First-principles data

CdCo3Ca2 in R-3m, rhombohedral
functional: DFT (LDA)
enthalpy of formation: 0.07 eV atom⁻¹

Ge3H10Cl2N2O4 in P-1, triclinic
functional: r²SCAN+D3(BJ)
CBM effective mass: 1.10 mₑ

PbGeTeO6 in P-6c2, hexagonal, same cell size and shape as BaGeTeO6
functional: MN12-SX
calculated VBM–CBM gap: 4.08 eV

LaAgPb in P63mc
functional: DFT (LDA)
remark: doubtful: it includes the strain energy of another functional's geometry
enthalpy of formation: -0.53 eV atom⁻¹

PbHgCu2S3Se in Cc, monoclinic
functional: DFT-HSE06
calculated VBM–CBM gap: 0.00 eV

ScP in P63/mmc, started as NiAs type
functional: DFT-PBEsol
enthalpy of formation: -1.44 eV atom⁻¹
expt.: ScP (Fm-3m): formation enthalpy = -343 kJ/mol (298 K, Knudsen effusion at 1767-2209 K)

Mg3Sc2O6 in R3m
functional: DFT-r2SCAN
enthalpy of formation: -3.29 eV atom⁻¹

Mo3VTe8 in Imm2
functional: DFT (LDA)
remark: doubtful: it includes the strain energy of another functional's geometry
enthalpy of formation: -0.23 eV atom⁻¹